DFT (r2SCAN) predicts that the Zr-Co-Al compound Zr2CoAl8 in P4/mmm, no. 123 (remark: metallic, and in good metals electrons carry most of the heat) has an electronic thermal conductivity by Wiedemann Franz at 300 K of 50 W/(m K), a bulk over shear modulus of 1.42, a longitudinal sound speed of 7.33 km/s, a transverse sound speed of 4.42 km/s, a mean sound speed of 4.89 km/s, a Debye temperature of 573 K and a minimum lattice thermal conductivity of 1.4 W/(m K). DFT (r2SCAN) gives AuSn in Pnma (remark: metallic, and in good metals electrons carry most of the heat) an electronic thermal conductivity by Wiedemann Franz at 300 K of 48 W/(m K), a bulk over shear modulus of 3.85, a longitudinal sound speed of 3.00 km/s, a transverse sound speed of 1.32 km/s, a mean sound speed of 1.49 km/s, a Debye temperature of 158 K and a minimum lattice thermal conductivity of 0.40 W/(m K). DFT (r2SCAN) predicts that the Sc-Pd-In compound ScPd2In2 in P-3m1, no. 164 (remark: metallic, and in good metals electrons carry most of the heat) has an electronic thermal conductivity by Wiedemann Franz at 300 K of 75 W/(m K), a bulk over shear modulus of 2.43, a longitudinal sound speed of 4.52 km/s, a transverse sound speed of 2.33 km/s, a mean sound speed of 2.61 km/s, a Debye temperature of 287 K and a minimum lattice thermal conductivity of 0.70 W/(m K). DFT (r2SCAN) gives the palladium germanide Pd2Ge in P4/nmm, no. 129 (remark: metallic, and in good metals electrons carry most of the heat) an electronic thermal conductivity by Wiedemann Franz at 300 K of 25 W/(m K), a bulk over shear modulus of 3.71, a longitudinal sound speed of 4.61 km/s, a transverse sound speed of 2.05 km/s, a mean sound speed of 2.32 km/s, a Debye temperature of 277 K and a minimum lattice thermal conductivity of 0.78 W/(m K). DFT (r2SCAN) predicts that the silver copper tin sulfide Ag2CuSnS4 in I-4, no. 82 (remark: metallic, and in good metals electrons carry most of the heat) has an electronic thermal conductivity by Wiedemann Franz at 300 K of 13 W/(m K), a bulk over shear modulus of 4.07, a longitudinal sound speed of 4.20 km/s, a transverse sound speed of 1.81 km/s, a mean sound speed of 2.04 km/s, a Debye temperature of 217 K and a minimum lattice thermal conductivity of 0.55 W/(m K). DFT (r2SCAN) predicts that NbIr in P21/m (remark: metallic, and in good metals electrons carry most of the heat) has an electronic thermal conductivity by Wiedemann Franz at 300 K (PBEsol) of 32 W/(m K), a bulk over shear modulus of 2.78, a longitudinal sound speed of 5.07 km/s, a transverse sound speed of 2.50 km/s, a mean sound speed of 2.81 km/s, a Debye temperature of 331 K and a minimum lattice thermal conductivity of 0.88 W/(m K). DFT (r2SCAN) predicts that YIrGa5 in P4/mmm (remark: metallic, and in good metals electrons carry most of the heat) has an electronic thermal conductivity by Wiedemann Franz at 300 K of 38 W/(m K), a bulk over shear modulus of 1.92, a longitudinal sound speed of 4.55 km/s, a transverse sound speed of 2.52 km/s, a mean sound speed of 2.81 km/s, a Debye temperature of 318 K and a minimum lattice thermal conductivity of 0.77 W/(m K). DFT (r2SCAN) predicts that the Sr-Mg-Pd compound SrMgPd in Pnma, no. 62 (remark: metallic, and in good metals electrons carry most of the heat) has an electronic thermal conductivity by Wiedemann Franz at 300 K of 53 W/(m K), a bulk over shear modulus of 2.17, a longitudinal sound speed of 3.86 km/s, a transverse sound speed of 2.07 km/s, a mean sound speed of 2.31 km/s, a Debye temperature of 235 K and a minimum lattice thermal conductivity of 0.52 W/(m K). DFT (r2SCAN) gives GdPt3 in Pm-3m (remark: metallic, and in good metals electrons carry most of the heat) an electronic thermal conductivity by Wiedemann Franz at 300 K (PBEsol) of 52 W/(m K), a bulk over shear modulus of 2.55, a longitudinal sound speed of 3.96 km/s, a transverse sound speed of 2.01 km/s, a mean sound speed of 2.25 km/s, a Debye temperature of 258 K and a minimum lattice thermal conductivity of 0.66 W/(m K). DFT (r2SCAN) predicts that the Ti-Ga compound TiGa2 in I41/amd, no. 141 (remark: metallic, and in good metals electrons carry most of the heat) has an electronic thermal conductivity by Wiedemann Franz at 300 K of 35 W/(m K), a bulk over shear modulus of 1.53, a longitudinal sound speed of 5.70 km/s, a transverse sound speed of 3.37 km/s, a mean sound speed of 3.73 km/s, a Debye temperature of 447 K and a minimum lattice thermal conductivity of 1.1 W/(m K). DFT (r2SCAN) predicts that Zr2As3Se in P4mm (remark: metallic, and in good metals electrons carry most of the heat) has an electronic thermal conductivity by Wiedemann Franz at 300 K of 35 W/(m K), a bulk over shear modulus of 1.81, a longitudinal sound speed of 5.41 km/s, a transverse sound speed of 3.05 km/s, a mean sound speed of 3.40 km/s, a Debye temperature of 375 K and a minimum lattice thermal conductivity of 0.88 W/(m K). DFT (r2SCAN) predicts that the Y-Ni-Ga compound YNi4Ga in Cmmm, no. 65 (remark: metallic, and in good metals electrons carry most of the heat) has an electronic thermal conductivity by Wiedemann Franz at 300 K of 55 W/(m K), a bulk over shear modulus of 2.17, a longitudinal sound speed of 5.63 km/s, a transverse sound speed of 3.01 km/s, a mean sound speed of 3.36 km/s, a Debye temperature of 418 K and a minimum lattice thermal conductivity of 1.1 W/(m K). DFT (r2SCAN) predicts that D023 HfAl3 (remark: metallic, and in good metals electrons carry most of the heat) has an electronic thermal conductivity by Wiedemann Franz at 300 K of 66 W/(m K), a bulk over shear modulus of 1.26, a longitudinal sound speed of 6.06 km/s, a transverse sound speed of 3.76 km/s, a mean sound speed of 4.15 km/s, a Debye temperature of 482 K and a minimum lattice thermal conductivity of 1.1 W/(m K). DFT (r2SCAN) predicts that As2 Hf1 Nb1 Si2 in P4mm, no. 99 (remark: metallic, and in good metals electrons carry most of the heat) has an electronic thermal conductivity by Wiedemann Franz at 300 K of 31 W/(m K), a bulk over shear modulus of 1.52, a longitudinal sound speed of 5.91 km/s, a transverse sound speed of 3.50 km/s, a mean sound speed of 3.87 km/s, a Debye temperature of 450 K and a minimum lattice thermal conductivity of 1.1 W/(m K). DFT (r2SCAN) gives Zr2AsP in P63/mmc (remark: metallic, and in good metals electrons carry most of the heat) an electronic thermal conductivity by Wiedemann Franz at 300 K (PBEsol) of 32 W/(m K), a bulk over shear modulus of 1.64, a longitudinal sound speed of 6.31 km/s, a transverse sound speed of 3.66 km/s, a mean sound speed of 4.06 km/s, a Debye temperature of 449 K and a minimum lattice thermal conductivity of 1.0 W/(m K). DFT (r2SCAN) predicts that the nickel silicide NiSi2 in Cmce, no. 64 (remark: metallic, and in good metals electrons carry most of the heat) has an electronic thermal conductivity by Wiedemann Franz at 300 K of 39 W/(m K), a bulk over shear modulus of 1.98, a longitudinal sound speed of 7.41 km/s, a transverse sound speed of 4.07 km/s, a mean sound speed of 4.54 km/s, a Debye temperature of 581 K and a minimum lattice thermal conductivity of 1.6 W/(m K). DFT (r2SCAN) gives the scandium aluminum silicide ScAlSi in Cmcm, no. 63 (remark: metallic, and in good metals electrons carry most of the heat) an electronic thermal conductivity by Wiedemann Franz at 300 K of 45 W/(m K), a bulk over shear modulus of 1.42, a longitudinal sound speed of 7.90 km/s, a transverse sound speed of 4.76 km/s, a mean sound speed of 5.26 km/s, a Debye temperature of 607 K and a minimum lattice thermal conductivity of 1.5 W/(m K). DFT (r2SCAN) predicts that YbMg2 in P63/mmc (remark: metallic, and in good metals electrons carry most of the heat) has an electronic thermal conductivity by Wiedemann Franz at 300 K of 57 W/(m K), a bulk over shear modulus of 1.47, a longitudinal sound speed of 3.78 km/s, a transverse sound speed of 2.26 km/s, a mean sound speed of 2.50 km/s, a Debye temperature of 249 K and a minimum lattice thermal conductivity of 0.52 W/(m K). DFT (r2SCAN) predicts that the Mg-Ti-Mo compound MgTi2Mo in P4/mmm, no. 123 (remark: metallic, and in good metals electrons carry most of the heat) has an electronic thermal conductivity by Wiedemann Franz at 300 K (PBEsol) of 14 W/(m K), a bulk over shear modulus of 2.61, a longitudinal sound speed of 5.41 km/s, a transverse sound speed of 2.72 km/s, a mean sound speed of 3.05 km/s, a Debye temperature of 349 K and a minimum lattice thermal conductivity of 0.89 W/(m K). DFT (r2SCAN) predicts that the magnesium rhodium silicide MgRh2Si in Fm-3m, no. 225 (remark: metallic, and in good metals electrons carry most of the heat) has an electronic thermal conductivity by Wiedemann Franz at 300 K of 110 W/(m K), a bulk over shear modulus of 2.19, a longitudinal sound speed of 6.30 km/s, a transverse sound speed of 3.35 km/s, a mean sound speed of 3.75 km/s, a Debye temperature of 472 K and a minimum lattice thermal conductivity of 1.3 W/(m K). DFT (r2SCAN) gives the lanthanum nickel silicide LaNiSi2 in Cmcm, no. 63 (remark: metallic, and in good metals electrons carry most of the heat) an electronic thermal conductivity by Wiedemann Franz at 300 K of 31 W/(m K), a bulk over shear modulus of 1.61, a longitudinal sound speed of 5.98 km/s, a transverse sound speed of 3.48 km/s, a mean sound speed of 3.86 km/s, a Debye temperature of 439 K and a minimum lattice thermal conductivity of 1.0 W/(m K). In experiments on it, the Debye temperature is 451 K (calorimetric, low-temperature heat capacity). DFT (r2SCAN) gives the Ti-Ru-Zn compound Ti5Ru4Zn in P4/mmm, no. 123 (remark: metallic, and in good metals electrons carry most of the heat) an electronic thermal conductivity by Wiedemann Franz at 300 K of 45 W/(m K), a bulk over shear modulus of 1.91, a longitudinal sound speed of 6.50 km/s, a transverse sound speed of 3.61 km/s, a mean sound speed of 4.02 km/s, a Debye temperature of 490 K and a minimum lattice thermal conductivity of 1.3 W/(m K). DFT (r2SCAN) predicts that the rhodium zinc boride Rh2ZnB2 in I4/mmm, no. 139 (remark: metallic, and in good metals electrons carry most of the heat) has an electronic thermal conductivity by Wiedemann Franz at 300 K of 63 W/(m K), a bulk over shear modulus of 2.09, a longitudinal sound speed of 6.26 km/s, a transverse sound speed of 3.38 km/s, a mean sound speed of 3.78 km/s, a Debye temperature of 508 K and a minimum lattice thermal conductivity of 1.5 W/(m K). DFT (r2SCAN) gives the platinum antimonide Pt7Sb in Fm-3m, no. 225 (remark: metallic, and in good metals electrons carry most of the heat) an electronic thermal conductivity by Wiedemann Franz at 300 K of 13 W/(m K), a bulk over shear modulus of 7.20, a longitudinal sound speed of 3.82 km/s, a transverse sound speed of 1.31 km/s, a mean sound speed of 1.49 km/s, a Debye temperature of 176 K and a minimum lattice thermal conductivity of 0.57 W/(m K).